PET-OMat-S (machine-learned potential) run on sodium lithium nickel oxide (NaLiNi₂O₄) (space group C2/m, #12), +1% biaxial strain in the (001) plane finished: energy relative to the unstrained cell = 1.426 meV/atom, mean in-plane stress, positive in tension = 2.383 GPa
PBE+D3(BJ) run on gallium aluminum arsenide (Ga₂AlAs₃) (space group P3m1, #156), on the lattice of Ga2AlP3 finished: mean electron mass = 0.33 m_e
HSE06@PBE run on magnesium yttrium oxide (MgY₂O₄) (space group I4/mmm, #139), at 8 GPa finished: theoretical smallest direct gap = 4.940 eV
PBEsol run on MgCd2CuO4 (space group R3m) finished: energy of formation = -1.22 eV/atom
PBE run on rutile hafnia finished: volume = 12.8 Å³/atom; vs experiment: HfO2 (P21/c): volume 11.53 Å³/atom (diffraction)
r2SCAN run on vanadium tin sulfide (VSn₃S₈) (space group P2/m, #10), -0.8% uniaxial strain along [010] finished: net moment = 0.08 μB/atom
PBEsol run on ordered Mg₀.₅Cd₀.₅Se (space group P3m1, #156) finished: volume = 27.2 Å³/atom
r²SCAN+D3(BJ) run on froodite (PdBi₂), started as C2/m finished: shortest distance from Pd to another atom = 2.845 Å
HSEsol run on chalcopyrite ZnGeP2 (space group I-42d) finished: theoretical smallest direct gap = 2.026 eV; vs experiment: smallest direct gap 2.37 eV (chalcopyrite, 298 K)
PBE run on Ga₂CdZn₂GeO₈ (space group Cm, #8), -0.5% uniaxial strain along [010] finished: volume = 11.7 Å³/atom
PBE+D3(BJ) run on lithium indium oxide (space group R3̄m, #166), -1.5% uniaxial strain along [0001] finished: energy relative to the unstrained cell = 1.028 meV/atom, uniaxial stress, positive in tension = -1.985 GPa
PBEsol run on ordered Cd₀.₅Hg₀.₅S (space group P3m1, #156), +0.8% biaxial strain in the (10-10) plane finished: energy relative to the unstrained cell = 0.666 meV/atom, mean in-plane stress, positive in tension = 0.626 GPa